First-principles data

Crystal  Space group  Case  Theory  Volume per atom [Å^3/atom]  measured
C$_{10}$HgMn$_{2}$O$_{10}$  P-1  (010) biaxial strain, ε = +4.5%  rVV10  16.0  unstrained C10HgMn2O10 (P-1): volume 16.19 Å³/atom (diffraction)
SrCaSb$_{4}$O$_{8}$  Cm  -  MACE-MPA-0+D3(BJ) (machine-learned potential)  17.7  -
SrPtPb  P-6m2  -  DFT-PBEsol  26.3  -
Ca$_{3}$RhCu  P2$_{1}$/m  -  DFT-PBEsol  23.8  -